Compound	Symmetry	Case	Theory	Calculated VBM–CBM gap [eV]	experiment
MnFeGe	P6_3/mmc, #194	(0001)-plane biaxial strain: -1%	DFT-PBEsol	0.00	-
IrCuAl2	P4/mmm	at 8 GPa	DFT-PBE	0.00	-
CSiO4	P-6m2	-	DFT-HSE06	7.39	-
fluorite-type PtAl2	Fm-3m, #225	-	optB88-vdW	0.00	band gap = 0 eV (a metal, no gap)
Cr2SeTe	Pmn2_1, #31	+1.6% uniaxial deformation along [100]	DFT-PBEsol	0.00	-
MgZnO2	P4/mmm	+1.5% biaxial strain in the (001) plane, other dimensions held	HSE06@PBE	3.25	MgZnO2 (alloy, P63mc): band gap = 4.5 eV (film)
NaCl-type InSe	-	under 1 GPa	DFT-PBEsol	0.00	InSe (γ (InSe-I)) at ambient pressure: band gap = 1.27 eV (298 K)
rock-salt InN	-	under 12 GPa	DFT-PBEsol	0.46	InN (P63mc) at ambient pressure: band gap = 0.7 eV (300 K, direct)
WTiMo2Se8	Pm, #6	-	r2SCAN+rVV10	0.00	-
Ga4Sn3Ge	I-42m	-	RPBE	0.00	-
wurtzite BP	-	-	DFT-PBE	1.19	BP (adamantine, F-43m): band gap = 2.0 eV (300 K)
In2GaP3	Cm, #8	P1-ordered	PBE+D3	0.95	-
In3AlNAs3	P3m1, #156	-	PBE+D3(BJ)	0.00	-
ZrTa3Nb4N8	P3m1, #156	(0001)-plane biaxial strain: +1%	DFT-r2SCAN	0.00	-
cubic SrTiO3	-	(110)-plane biaxial strain: +2%	GW (G₀W₀@PBE)	2.99	unstrained SrTiO3 (Pm-3m): band gap = 3.2 eV (bulk)
BiSb3Se6	-	freestanding sheet, +2.25% in-plane biaxial strain	HSE06@PBE	0.82	-